Calculated properties

monoclinic NbSe4Ti [P2/m, monoclinic] by r²SCAN+rVV10 -> volume 22.1 Å³ per atom
NaBiF6 [R-3] by DFT (PBE) -> volume 18.9 Å³ per atom [experiment: volume = 16.36 Å³/atom (diffraction)]
tetragonal F8ReSn [P4/mmm, tetragonal] by HSE06 hybrid DFT -> energy of formation -2.27 eV per atom
hexagonal Ca2F6Pb [P-62m, hexagonal] by HSE06 hybrid DFT -> volume 13.8 Å³ per atom
monoclinic MnO4Sn [P2/c, monoclinic] by PBE+U (remark: the magnetic order is undecided) -> net moment 0.50 μB per atom
cubic Ni2Ta [Fd-3m, cubic] by r2SCAN meta-GGA -> density 13.04 g/cm³, energy above competing phases 83 meV/atom, cohesive energy 5.99 eV/atom, states at Fermi level 0.65 per eV per atom
La2TeI2 [R-3m] by HSE06 hybrid DFT -> theoretical band gap 0.00 eV
PbReO3 [R-3c] by r2SCAN meta-GGA -> density 11.51 g/cm³, energy above competing phases 107 meV/atom, cohesive energy 5.16 eV/atom
Cs2PbCl6 [Fm-3m] by DD-r²SCANH with spin-orbit coupling -> theoretical band gap 3.80 eV
tetragonal AgAs2BaMn [I-4m2, tetragonal] by r2SCAN meta-GGA -> net moment 0.80 μB per atom
tetragonal SnTeTi [P4/nmm, tetragonal] by r2SCAN meta-GGA -> bulk modulus 85 GPa
orthorhombic GaK2LiP2 [Ibam, orthorhombic] by DFT (PBE) -> density 2.53 g/cm³, energy above competing phases -54 meV/atom, cohesive energy 2.72 eV/atom
monoclinic HgPdS2 [P21/c, monoclinic] by r2SCAN meta-GGA -> energy of formation -0.34 eV per atom
tetragonal GeLi [P42/mmc, tetragonal] by r2SCAN meta-GGA -> volume 15.7 Å³ per atom [experiment: GeLi (I41/a): volume = 17.23 Å³/atom (293 K, diffraction)]
alpha-quartz O2Si [P3121, trigonal] by r2SCAN meta-GGA -> density 2.63 g/cm³, energy above competing phases -390 meV/atom, cohesive energy 6.47 eV/atom [experiment: density = 2.66 g/cm³ (quartz, amethyst variety), cohesive energy = 6.41 eV per atom (α-quartz)]
C2NS2Cl3 [P-1] by r²SCAN+D4 -> volume 20.7 Å³ per atom [experiment: C2NS2Cl3 (P212121): volume = 20.88 Å³/atom (173 K, diffraction)]
monoclinic F4MnOSr [P21, monoclinic] by r²SCAN+U -> theoretical band gap 2.16 eV
CoMoCl5 [C2/m], double counting: following, kelvin: 600 by PBEsol+DMFT at 600 K -> magnetic ions' share of the states at the poorer edge of the gap by DMFT, taken as 0 if there is no gap or a wide band sets it 46 %
rhombohedral F18Li5Ti4 [R-3, rhombohedral] by r2SCAN meta-GGA (remark: the magnetic order is undecided) -> net moment 0.11 μB per atom
orthorhombic BaBr3Li [Pnma, orthorhombic] by r2SCAN meta-GGA -> energy of formation -2.20 eV per atom
trigonal Na2Sb2Zr [P-3m1, trigonal] by a learned potential, which relaxed it where DFT didn't -> volume, as a learned potential alone relaxes it 27.10 Å³ per atom, formation energy, as a learned potential alone relaxes it -0.481 eV per atom, energy above rivals, as a learned potential alone relaxes it 169 meV per atom
tetragonal CuF6FeLi [P42nm, tetragonal] by r²SCAN+U -> net moment 0.44 μB per atom
zinc-blende InSb by DFT (PBE) -> density 5.38 g/cm³, energy above competing phases -126 meV/atom, cohesive energy 2.63 eV/atom, states at Fermi level 0.00 per eV per atom [experiment: density = 5.8 g/cm³, cohesive energy = 128.5 kcal/mol, or 2.786 eV per atom]
orthorhombic FOV [Pca21, orthorhombic] by r²SCAN+U -> density 4.35 g/cm³, energy above competing phases 27 meV/atom [experiment: FOV (rutile, P42/mnm): density = 4.46 g/cm³ (directly observed density)]
BAsTe3 [R3c] by r²SCAN+rVV10 -> density 5.05 g/cm³, energy above competing phases 313 meV/atom, cohesive energy 3.09 eV/atom
LiAl(BH4)4 [I-4] by r²SCAN+rVV10 -> volume 8.8 Å³ per atom
Li2Mo5Ga [P4/mmm] by DFT (PBE) -> energy of formation 0.13 eV per atom
rhombohedral Cs3F12Rb3Y2 [R3, rhombohedral] by r2SCAN meta-GGA -> energy of formation -3.54 eV per atom
hexagonal EuIr3Ni2 [P6/mmm, hexagonal] by r2SCAN meta-GGA -> shear modulus 93 GPa, Young's modulus 242 GPa
monoclinic Ag4Cr3K2O12 [C2/m, monoclinic] by r²SCAN+U -> net moment 0.00 μB per atom
OsBe3 [Fm-3m] by r2SCAN meta-GGA -> energy of formation -0.07 eV per atom
CsLiGe2 [Fd-3m] by r2SCAN meta-GGA -> volume 31.3 Å³ per atom